Computed values

CsClF6 [R-3] was studied in PBEsol+D3, where its theoretical direct band gap equals 3.211 eV.
Within HSE, the Ag-Cu-Zn compound AgCu3Zn4 [P4/mmm, tetragonal] is found to have a density of states within about 0.2 eV of the Fermi energy of 0.206 states/eV per atom.
Within HSE, KNaCdSnS4 [I-4, tetragonal] (+1.5% shear strain between [100] and [001]) is found to have a mean nearest-neighbour (NN) spacing of 2.562 angstrom, a d_min(Na–first shell) of 2.796 angstrom and a longest Na bond length in the first coordination shell of 2.804 angstrom.
the Cr-Mo compound Cr2Mo5 [C2/m, monoclinic] was studied in r2SCAN+rVV10, where its formation energy equals 0.1 eV per atom.
Within GGA-PBEsol, inverse Heusler Ti2FeGa [F-43m] is found to have a volume of 13 Å^3/atom.
Within DFT-LDA, Zn2HgP6F6 [C2/m] (remark: doubtful: it includes the strain energy of another functional's geometry) is found to have a formation energy of -1.2 eV per atom.
Within DFT-LDA, orthorhombic chromium monoboride (+1.5% shear strain between [001] and [010]) is found to have a theoretical bandgap of 0.0 eV. Experimentally, unstrained CrB (orthorhombic, Bf type, Cmcm) has a band gap of 0 eV (metallic, no gap).
Within PET-OMAD-S (machine-learned potential), Ti2MoWAg6Al6 [Fmmm, orthorhombic] (-1.2% uniaxial strain along [010]) is found to have a volume of 16 Å^3/atom.
ordered Hf0.75Zr0.25S2 [R-3m, rhombohedral] (+2.4% uniaxial strain along [1-100]) was studied in GLLB-SC, where its average electron effective mass equals 0.54 m_0.
Sr2ScO3F [P4/nmm, tetragonal] was studied in HSE, where its theoretical bandgap equals 5.2 eV. Experiment gives Sr2ScO3F (K2MgF4-type layered perovskite, I4/mmm) a band gap of 5.38 eV (powder, diffuse reflectance spectroscopy).
Within HSE, Ba2Mo2CO5 [P4/mmm, tetragonal] (remark: without LO-TO splitting) is found to have a highest Γ-point phonon frequency of 714 cm^-1.
Within r²SCAN, ordered Sn0.8Ge0.2Te [R-3m, rhombohedral] is found to have a lattice parameter a of 4.444 angstrom, a unit-cell parameter c of 54.59 angstrom, a crystallographic density Dx of 6.324 g/cm3 and a mean nearest-neighbour (NN) spacing of 3.133 angstrom.
AlBrI2 [P-1, triclinic] was studied in HSE06+D3, where its longest Br bond length in the first coordination shell equals 2.251 angstrom.
Within r²SCAN, the strontium gold antimonide Sr4Au3Sb [I4/mmm, tetragonal] is found to have a formation energy of -0.9 eV per atom.
the Ta-Ir-Pd compound Ta5Ir4Pd [P4/mmm, tetragonal] was studied in GGA-PBEsol, where its formation energy equals -0.5 eV per atom.
Within r²SCAN, the radium lanthanum osmium oxide Ra2LaOsO6 [Fm-3m, cubic] (+1% biaxial strain in the (001) plane) is found to have a magnetic moment of 0.3 μB/atom.
Within PBEsol+DMFT, the cobalt aluminum germanide CoAlGe [P42/mmc, tetragonal] is found to have a maximum long-time d-shell magnetic moment in the paramagnetic phase of 0.106 Bohr magnetons, a largest unscreened (instantaneous) d-shell local moment of 1.308 Bohr magnetons and a quasiparticle mass enhancement factor m*/mb of 1.219.
Within r2SCAN+D3(BJ), Bi3S3Te2 [I4/mmm, tetragonal] is found to have a density of states within about 0.4 eV of the Fermi energy of 0.459 states/eV per atom.
Within SCAN+rVV10, Hg2Zn3SSe4 [R3m, rhombohedral] (remark: doubtful: the gap is so narrow that the bands may be crossed or inverted) is found to have a theoretical direct band gap of 0.127 eV.
Within PET-OMat-S (machine-learned potential), Ga9SnBi2 [P4/mmm] (remark: doubtful: it relaxed to a cell whose proportions differ from the given one's by over 8%) is found to have a volume of 23 Å^3/atom.
Within GGA-PBEsol, Mg2Cd2S2TeSe [Pm] is found to have a volume of 27 Å^3/atom.
Within r²SCAN, RuRh4Ni5 [P3m1] (+0.75% biaxial strain in the (0001) plane) is found to have a density of states within about 0.2 eV of the Fermi energy of 1.343 states/eV per atom, a spin polarization near EF of -36.31 %, a largest atomic spin magnetic moment of 1.003 Bohr magnetons, an energy difference ΔE with respect to the unstrained lattice of 1.979 meV/atom and an average in-plane normal stress (+ tensile, − compressive) of 3.275 GPa.
C34H16 [P21/c, monoclinic] (-2.25% biaxial strain in the (001) plane) was studied in r2SCAN+D3(BJ), where its theoretical direct band gap equals 1.584 eV.
the Cu-In compound Cu7In [Fm-3m, cubic] was studied in GGA-PBEsol, where its formation energy equals 0.0 eV per atom.
Within DFT-LDA, Co3Ag4Cu [P2/m] (remark: doubtful: it includes the strain energy of another functional's geometry) is found to have a formation energy of 0.4 eV per atom.
Within r²SCAN, dicobalt silicide [P63/mmc, hexagonal] is found to have a formation energy of -0.2 eV per atom. Measurements on Co2Si (Pnma) find a formation enthalpy of -115 kJ/mol (298 K).
Ti3Si5Ge [C2, monoclinic] (-2.25% uniaxial strain along [100], other dimensions held) was studied in r²SCAN, where its density of states within about 0.2 eV of the Fermi energy equals 0.384 states/eV per atom, its energy difference ΔE with respect to the unstrained lattice equals 7.582 meV/atom and its axial stress under uniaxial loading (tensile positive) equals -7.803 GPa.
Within OFR2, Rb2PbSe2O8 [R-3m, rhombohedral] is found to have a formation energy of -1.2 eV per atom.
Within HSE, Ca3GeO5 [P-43m, cubic] is found to have a theoretical direct band gap of 4.154 eV and a hole effective mass (harmonic mean over directions) of 2.090 m_0.
barium titanium selenide [P3m1, trigonal] was studied in optB88-vdW, where its volume equals 28 Å^3/atom.
BaCuPS4 [I-4] was studied in SevenNet-l3i5 (machine-learned potential) (remark: without LO-TO splitting), where its highest Γ-point phonon frequency equals 469 cm^-1.
SrSiVSbO8 [P3, trigonal] was studied in PET-OMat-S (machine-learned potential), where its elastic stiffness c44 equals 35.63 GPa, its Hill-averaged Poisson ratio equals 0.251, its polycrystalline longitudinal sound velocity equals 4.365 km/s, its polycrystalline transverse sound velocity equals 2.516 km/s and its Debye temperature (elastic) equals 347.4 K.